{"formula": "orthorhombic InAuO", "sg": "Cmme", "case": "at a pressure of 1.5 GPa", "xc": "PBE", "average volume per atom [Å³/atom]": 20.8}
{"formula": "trigonal In₅GaSb₆", "sg": "P3m1", "xc": "PBE", "average volume per atom [Å³/atom]": 35.5}
{"formula": "cubic Ag₂SeBr₆", "sg": "Fm-3m", "xc": "r2SCAN", "average volume per atom [Å³/atom]": 28.5}
{"formula": "Hf2TaTiN4", "sg": "Cmmm", "xc": "PET-OMat-S (machine-learned potential)", "average volume per atom [Å³/atom]": 11.0}
{"formula": "fcc Fe", "sg": "Fm-3m", "measured": "volume = 11.58 Å³/atom (diffraction)", "xc": "LAK", "remark": "not the ground state; doubtful", "average volume per atom [Å³/atom]": 12.9}
{"formula": "tetragonal MoAl₂", "sg": "I4₁/amd", "case": "at a pressure of 6 GPa", "xc": "EAM (force field)", "remark": "doubtful: it relaxed to a cell whose proportions differ from the given one's by over 8%", "average volume per atom [Å³/atom]": 16.0}
{"formula": "D022 titanium trialuminide", "sg": "I4/mmm", "case": "-3% equibiaxial strain in (001)", "xc": "EAM (force field)", "remark": "doubtful: it relaxed to a cell whose proportions differ from the given one's by over 8%", "average volume per atom [Å³/atom]": 16.3}
{"formula": "ZrO2", "sg": "P42/nmc", "case": "+3% uniaxial strain along [001]", "measured": "unstrained ZrO2 (P42/nmc): volume = 11.16 Å³/atom (diffraction)", "xc": "PET-OMat-S (machine-learned potential)", "average volume per atom [Å³/atom]": 11.8}
{"formula": "3R-molybdenum disulphide", "sg": "R3m", "measured": "volume = 17.68 Å³/atom (diffraction)", "xc": "GFN1-xTB (tight binding)", "remark": "doubtful: it relaxed to a cell whose proportions differ from the given one's by over 8%", "average volume per atom [Å³/atom]": 17.8}
{"formula": "Na2Cd3Se4", "sg": "P-43m", "xc": "optB88-vdW", "average volume per atom [Å³/atom]": 29.2}
{"formula": "trigonal Al₃PAs₂", "sg": "P3m1", "xc": "LDA", "average volume per atom [Å³/atom]": 21.5}
{"formula": "In2SeS", "sg": "P3m1", "case": "P3m1 order with 17% unlike pairs", "xc": "PBE+D3(BJ)", "average volume per atom [Å³/atom]": 27.7}
{"formula": "LaNi2Si3", "sg": "P6/mmm", "case": "+1.6% biaxial strain in the (0001) plane", "xc": "PBEsol", "average volume per atom [Å³/atom]": 15.2}
{"formula": "orthorhombic ZrTa", "sg": "Cmmm", "xc": "RPBE", "average volume per atom [Å³/atom]": 20.6}
{"formula": "trigonal HfTa₂C₂Si", "sg": "P-3m1", "case": "at a pressure of 2.5 GPa", "xc": "r2SCAN", "average volume per atom [Å³/atom]": 13.3}
{"formula": "rhombohedral Zr₃O", "sg": "R-3c", "case": "uniaxial strain ∥ [0001]: +0.5%", "measured": "unstrained Zr3O (R-3c): volume = 17.83 Å³/atom (diffraction)", "xc": "PBE", "average volume per atom [Å³/atom]": 18.1}
{"formula": "monoclinic PtNi₃Si₄", "sg": "Pm", "xc": "AM05", "average volume per atom [Å³/atom]": 12.5}
{"formula": "rhombohedral Al4C3", "sg": "R-3m", "case": "+3% biaxial strain in the (0001) plane", "measured": "unstrained Al4C3 (R-3m): volume = 11.42 Å³/atom (diffraction)", "xc": "CHGNet 0.3.0 (machine-learned potential)", "average volume per atom [Å³/atom]": 12.1}
{"formula": "rhombohedral ZrSn₃S₈", "sg": "R-3m", "case": "uniaxial strain ∥ [0001]: +2.4%", "xc": "PET-OMat-S (machine-learned potential)", "average volume per atom [Å³/atom]": 24.8}
{"formula": "3R-WSe2", "sg": "R3m", "case": "at 2 GPa", "measured": "WSe2 (P63/mmc) at ambient pressure: volume = 20.26 Å³/atom (diffraction)", "xc": "GFN1-xTB (tight binding)", "average volume per atom [Å³/atom]": 18.1}
{"formula": "orthorhombic TaWMo₂Se₈", "sg": "Pmm2", "xc": "GFN1-xTB (tight binding)", "average volume per atom [Å³/atom]": 19.1}
{"formula": "CuZr", "sg": "Pm-3m", "case": "-3% biaxial strain in the (111) plane", "xc": "PBEsol", "average volume per atom [Å³/atom]": 16.4}
{"formula": "trigonal LaYO₃ (lanthanum yttrium oxide)", "sg": "P-3m1", "case": "+0.8% equibiaxial strain in (0001)", "xc": "PET-OMAD-S (machine-learned potential)", "average volume per atom [Å³/atom]": 14.8}
{"formula": "monoclinic Si₅GeN₈", "sg": "Pm", "case": "uniaxial strain ∥ [100]: -1.5%", "xc": "PET-MAD-S 1.6 (machine-learned potential)", "average volume per atom [Å³/atom]": 10.6}